At the LDA level, ZrS2 [P42/nmc] shows a ΔH_f of -1.58 eV/atom. When ZrS2 (P-3m1) is measured, the formation enthalpy is -576.9 kJ/mol (at 298 K).

According to MS2, AlSc3 [P63/mmc] (remark: doubtful: it includes the strain energy of another functional's geometry) has a ΔH_f of -0.27 eV/atom.

According to r²SCAN, WP [P-6m2] has a ΔH_f of -0.41 eV/atom.

At the TPSS level, W2GeSi3 [Cm] (remark: doubtful: it includes the strain energy of another functional's geometry) shows a ΔH_f of -0.30 eV/atom.

According to GGA-PBE, GaLiSe2 [R3m] has a ΔH_f of -0.82 eV/atom.

According to GGA-PBE, Ho5Co2Bi [I4/mcm] has a ΔH_f of -0.36 eV/atom.

At the MACE-MPA-0 (machine-learned potential) level, Cd2SSe [Cm] shows a ΔH_f of -0.64 eV/atom.

According to r2SCAN+rVV10, Ru4Nb3Ti [Cmmm] (remark: doubtful: it includes the strain energy of another functional's geometry) has a ΔH_f of -0.37 eV/atom.

At the GGA-PBE level, AlInO3 [R-3c] shows a ΔH_f of -2.20 eV/atom.

According to GGA-PBE, SnWS2Te2 [P3m1] (remark: doubtful: it includes the strain energy of another functional's geometry) has a ΔH_f of -0.17 eV/atom.

At the GGA-PBE level, ScLuCsCAs [P42mc] (remark: doubtful: it includes the strain energy of another functional's geometry) shows a ΔH_f of -0.41 eV/atom.

According to GGA-PBE, Cu3AuSb4 [P2/m] has a ΔH_f of 0.03 eV/atom.

According to GGA-PBE, MoTiS5 [Pmn21] (remark: doubtful: it includes the strain energy of another functional's geometry) has a ΔH_f of -0.49 eV/atom.

At the GGA-PBEsol level, NbMo3N4 [Cmmm] shows a ΔH_f of -0.47 eV/atom.

According to GGA-PBE, Ti4In2CO [P-3m1] (remark: doubtful: it includes the strain energy of another functional's geometry) has a ΔH_f of -1.00 eV/atom.

At the SCAN level, CuAgCo2 [P-6m2] (remark: doubtful: it includes the strain energy of another functional's geometry) shows a ΔH_f of 0.29 eV/atom.

According to RPBE, BaMgBiCl [P4/nmm] has a ΔH_f of -1.20 eV/atom.

According to PBE+U, Mn2InBiO6 [R3] has a ΔH_f of -1.86 eV/atom.

At the LDA level, SnGeSiO6 [P2] (remark: doubtful: it includes the strain energy of another functional's geometry) shows a ΔH_f of -2.12 eV/atom.

At the r²SCAN level, Mo5Ti3N8 [Pmm2] shows a ΔH_f of -1.04 eV/atom.

At the rev-vdW-DF2 level, FeCrCl4 [Cm] shows a ΔH_f of -0.92 eV/atom.

According to PET-MAD-S 1.6 (machine-learned potential), Tl6NI3 [Fm-3m] has a ΔH_f of -0.10 eV/atom.

At the r²SCAN level, a two-dimensional crystal of IrO2 shows a ΔH_f of -0.62 eV/atom.

At the GGA-PBE level, PbHgSrSe3 [P-6] shows a ΔH_f of -0.53 eV/atom.